Computed values

With DFT-PBE, we obtain for SnWO5 (I4mm) a computed direct band gap of 2.173 eV.
With DFT-PBEsol, we obtain for monoclinic MgGeZn2O4 (Pm) a computed direct band gap of 2.116 eV.
Calculations on elpasolite dipotassium sodium aluminum hexafluoride (+2% biaxial strain in the (110) plane) with revPBE+D3(BJ) yield a computed direct band gap of 7.034 eV.
Calculations on orthorhombic HfSnO4 (Cmmm) (+1.6% biaxial strain in the (100) plane) with GW (G0W0@PBE) yield a computed direct band gap of 3.461 eV.
With HSE06@PBE, we obtain for hexagonal dipotassium peroxide (KO) (P-62m) a computed direct band gap of 4.015 eV.
Calculations on MgSiO3 (Pmn21) (at 2 GPa) with DFT (r2SCAN) yield a computed direct band gap of 4.186 eV. In the lab, MgSiO3 (enstatite, Pbca) at ambient pressure shows a band gap of 8.8 eV (300 K, normal-incidence specular reflectance).
With DFT-PBE, we obtain for orthorhombic Al5B2P7 (Imm2) (+3% biaxial strain in the (001) plane, other dimensions held) a computed direct band gap of 0.968 eV.
Calculations on M'-yttrium orthotantalate (started as P2/c) with hybrid DFT (HSE06) yield a computed direct band gap of 6.020 eV. When YTaO4 (C2/c) is measured, the optical gap is 5.0 eV (single crystal, absorption edge from Tauc plots of polarized transmittance).
Calculations on tetragonal ordered PbZr0.5Ti0.5O3 (P4/mmm) with PBE0 yield a computed direct band gap of 3.557 eV.
Calculations on a freestanding sheet of GeBi2SeTe3 with DFT (LDA) yield a computed direct band gap of 0.922 eV.
Calculations on orthorhombic ditantalum pentoxide (Ta2O5) (Cmmm) (-1% biaxial strain in the (100) plane) with DFT-PBEsol yield a computed direct band gap of 2.695 eV. In the lab, unstrained Ta2O5 (Amm2) shows a band gap of 4.0 eV (powder, diffuse reflectance).
Calculations on a freestanding sheet of BiInSe3 with HSE06@PBE yield a computed direct band gap of 1.095 eV.
With GW (G0W0@PBE), we obtain for orthorhombic TiGeO4 (Cmmm) (-0.5% biaxial strain in the (010) plane) a computed direct band gap of 2.925 eV.
With DFT-PBEsol, we obtain for Ba2SnZrO6 (P4/mmm) a computed direct band gap of 2.614 eV. Experimentally, BaZr0.5Sn0.5O3 (alloy, Pm-3m) has a band gap of 4.2 eV (UV-vis diffuse reflectance at room temperature).
Calculations on tetragonal HfSn3O8 (I-42m) (at 2.5 GPa) with HSE06@PBE yield a computed direct band gap of 3.740 eV.
With GW (G0W0@PBE), we obtain for tetragonal PbGeTi2O6 (I4mm) a computed direct band gap of 3.700 eV.
Calculations on Ge4SSe3 (Pm) with GW (G0W0@PBEsol) yield a computed direct band gap of 1.295 eV.
With DFT-PBEsol, we obtain for Cd3ZnSe4 (Pm) a computed direct band gap of 0.588 eV.
With LAK, we obtain for hexagonal MgCd2S3 (P63mc) (-1% biaxial strain in the (10-10) plane) a computed direct band gap of 2.487 eV.
With LDA+SOC, we obtain for trigonal ordered CuAl0.5Ga0.5O2 (P-3m1) (at 3 GPa) a computed direct band gap of 2.173 eV.
With HSE06@PBE, we obtain for BaCaHf2O6 (I-42m) (at 4.5 GPa) a computed direct band gap of 6.016 eV.
Calculations on 2H-gallium monophosphide with hybrid DFT (HSE06) yield a computed direct band gap of 2.023 eV. Experimentally, GaP (wurtzite, P63mc) has a band gap of 2.13 eV (nanostructure, 4 K).
With HSE06@PBE, we obtain for 2H-MoTe2 (P63/mmc) a computed direct band gap of 1.459 eV. When it is measured, the smallest direct gap is 1.06 eV (spectroscopic ellipsometry).
Calculations on 2H-tungsten(IV) telluride with GW (G0W0@PBE) yield a computed direct band gap of 1.379 eV.
Calculations on monoclinic tin(IV) oxide (SnO2) (C2/c) with WC yield a computed direct band gap of 0.660 eV. Experimentally, SnO2 (P42/mnm) has a band gap of 3.6 eV (n-type).
Calculations on monoclinic GaAlO3 (Cm) (+3.6% shear strain between [001] and [010]) with DFT-PBE yield a computed direct band gap of 3.075 eV. As measured, GaAlO3 (alloy, R-3c) has a band gap of 6.45 eV (film, XPS energy-loss onset).
With DFT-PBE, we obtain for tetragonal ordered Sn0.25Si0.75O2 (P-4m2) (at 6 GPa) a computed direct band gap of 3.775 eV.
With DFT-PBE, we obtain for AlInGa2O6 (Cm) a computed direct band gap of 1.861 eV.
Calculations on orthorhombic AlB3N4 (Pmm2) (at 1.5 GPa) with GW (G0W0@PBE) yield a computed direct band gap of 4.230 eV.
With HSE06@PBE, we obtain for orthorhombic tridymite (silicon(IV) oxide) (C2221) (+2.4% uniaxial strain along [100]) a computed direct band gap of 7.277 eV. Experimentally, unstrained SiO2 (P42/mnm) has an optical gap of 8.75 eV (single crystal, 290 K, optical absorption threshold).
Calculations on orthorhombic BaTiTe2H2 (Pmm2) (+2.25% biaxial strain in the (100) plane, other dimensions held) with HSE03 yield a computed direct band gap of 0.426 eV.
With LAK, we obtain for monoclinic K2BaSnO4 (C2/m) (+2.4% biaxial strain in the (100) plane) a computed direct band gap of 2.156 eV.